Simulation summary

Calculations on Ba4As2O in I4mm with MACE-MPA-0 (machine-learned potential) yield a bulk modulus of 34 GPa. With SevenNet-l3i5 (machine-learned potential), we obtain for intermetallic Ti₄Co₂LiIn₄ in P2/m a bulk modulus of 82 GPa. With DFT-PBEsol, we obtain for In₄NPAs₂ in P-4m2 a bulk modulus of 70 GPa. Calculations on intermetallic Co₂Pt₇ in Fmmm with PET-OMat-S (machine-learned potential) yield a bulk modulus of 215 GPa. With PET-MAD-S 1.6 (machine-learned potential), we obtain for Nb2Au4Cd3 in P-3m1 (on the lattice of Zr2Au4Cd3) a bulk modulus of 89 GPa. In the lab, Li2O (Fm-3m) shows a bulk modulus of 82 GPa (300 K, from elastic constants by inelastic neutron scattering). Calculations on antifluorite dilithium oxide with DFT-PBEsol yield a bulk modulus of 84 GPa. Calculations on intermetallic Hf₃Rh in Cmcm (cell parameters taken from Ti₃Rh) with DFT-PBEsol yield a bulk modulus of 298 GPa. Calculations on barium bismuth oxide (Ba₂Bi₂O₇) in Imma with MACE-MPA-0 (machine-learned potential) yield a bulk modulus of 80 GPa. Calculations on intermetallic Ti₅Ga in Cmmm (cell parameters taken from Ti₅Sn) with DFT-r2SCAN yield a bulk modulus of 87 GPa. With DFT-PBEsol, we obtain for titanium platinum germanide (TiPtGe) in P2₁/m a bulk modulus of 169 GPa. Calculations on Sn2HfO4 in P42/mbc with DFT-HSE06 yield a bulk modulus of 62 GPa. Calculations on tin antimonide (SnSb₃) in R-3m with DFT-r2SCAN yield a bulk modulus of 28 GPa. With SevenNet-0 (machine-learned potential), we obtain for intermetallic Ag₇Bi₃ in C2/m a bulk modulus of 50 GPa. Calculations on NaAcPb2S4 in Cccm with PET-OMat-S+D3(BJ) (machine-learned potential) yield a bulk modulus of 54 GPa. Calculations on beryllium mercury zinc telluride (Be₂Hg₂ZnTe₅) in I-4m2 with DFT-PBEsol yield a bulk modulus of 50 GPa. With EAM (force field), we obtain for intermetallic Au₃Pd in I4/mmm a bulk modulus of 173 GPa. With DFT-HSE06, we obtain for Sc4AuAg2Al in R-3m (on the lattice of Sc4AuAg2In) a bulk modulus of 78 GPa. In experiments on AgGaTe2 (I-42d), the bulk modulus is 41.2 GPa (by x-ray diffraction under pressure, on a powder). With vdW-DF3-opt2, we obtain for AgGaTe2 in P-4m2 a bulk modulus of 45 GPa. Calculations on barium yttrium iron phosphide (BaYFe₄P₄) in P4/mmm (at p = 3 GPa) with MACE-MPA-0 (machine-learned potential) yield a bulk modulus of 91 GPa. With DFT-r2SCAN, we obtain for Sr4CuAuSb2 in P4/mmm a bulk modulus of 39 GPa. With HSE06+D3, we obtain for tin hafnium bromide (SnHfBr₆) in C2/m a bulk modulus of 14 GPa. With DFT-PBEsol, we obtain for intermetallic Sc₂Co₃Al in P6₃/mmc (cell parameters taken from Sc₂Co₃In) a bulk modulus of 86 GPa. Calculations on intermetallic Co₃PtNi₂ in P2/m with EAM (force field) yield a bulk modulus of 186 GPa. Calculations on intermetallic Hf₅Au in C2/m with PET-MAD-S 1.6 (machine-learned potential) yield a bulk modulus of 101 GPa.